formula  symmetry  method  remark  result  observed
hexagonal ordered AlAs0.25P0.75  P6_3mc  r²SCAN+rVV10  -  E_f -0.69 eV per atom  -
monoclinic Al3SbP2  Cc  r²SCAN+rVV10  -  total magnetic moment per atom 0.00 Bohr magnetons per atom  -
BaSi(BO3)2  R-3  r²SCAN+rVV10  -  crystallographic density D_x 4.31 g cm⁻³; decomposition energy (negative if stable) 94 meV/atom; cohesive energy 6.57 eV per atom  -
trigonal InGaSe3  P31c  HSE06 hybrid DFT  -  calculated E_gap 1.22 eV  -
Zr3PbC2 MAX phase  -  r2SCAN meta-GGA  -  G 97 GPa; tensile modulus 238 GPa  -
hexagonal Tm6ZnSb2  P-62m  r2SCAN meta-GGA  4f levels left out  calculated E_gap 0.00 eV  -
tetragonal YPaO4  I4_1/amd  r2SCAN meta-GGA  -  total (electronic + ionic) dielectric constant 22.2  -
orthorhombic Hf3N4  Pbam  r2SCAN meta-GGA  -  mean atomic volume 11.9 Å3/atom  Hf3N4 (I-43d): volume = 10.75 Å³/atom (diffraction)